Li2GeF6 (P321): theory against experiment

Lattice constant a. Experiment gives 8.41 Å (diffraction). Calculations give 8.37 Å with r²SCAN.

Lattice constant c. Measurements give 4.62 Å (diffraction). Calculations give 4.568 Å with r²SCAN.

Volume. In the lab it is 10.48 Å³/atom (diffraction). Calculations give 10.26 Å³/atom with r²SCAN, 10.04 Å³/atom with r2SCAN+rVV10, 10.22 Å³/atom with PET-MAD-S 1.6 (machine-learned potential) and 10.53 Å³/atom with GGA-PBEsol.